Within r²SCAN, SnCdMg₂O₄ [Pm, no. 6] is found to have a calculated smallest direct gap of 1.093 eV. Within PBEsol, Al₃InAs₄ [Cm, no. 8] (-1% [001] uniaxial strain) is found to have a calculated smallest direct gap of 1.226 eV. InScO₃ [P6₃/mmc, no. 194] ((10-10)-plane biaxial strain: +3%) was studied in HSE03, where its calculated smallest direct gap equals 3.558 eV. As measured, TiCaO3 (orthorhombic perovskite, Pnma) has a smallest direct gap of 3.5 eV (Gamma-Gamma, approximate). Within GW (G0W0 from PBE), TiCaO₃ [R3m, no. 160] is found to have a calculated smallest direct gap of 4.744 eV. Experiment gives unstrained Zn3MgTe4 (alloy, F-43m) a band gap of 2.4 eV (UV-vis-NIR transmittance). Within HSE06@PBE, Zn₃MgTe₄ [P3m1, no. 156] (lattice parameters set to CdZn₃Te₄ values) is found to have a calculated smallest direct gap of 1.925 eV. K6ZnS4 [P63mc] (+1.5% uniaxial strain along [11-20], other dimensions held) was studied in PBE, where its calculated smallest direct gap equals 1.908 eV. AlY₂N₃ [C2/m, no. 12] (lattice parameters set to Sc₂AlN₃ values) was studied in mBJ, where its calculated smallest direct gap equals 0.914 eV. Measurements on unstrained SiC (cubic, F-43m) find a smallest direct gap of 6.0 eV (300 K). 4H-SiC [P6₃mc, no. 186] ((0001)-plane biaxial strain: -4.5%) was studied in LDA, where its calculated smallest direct gap equals 3.029 eV.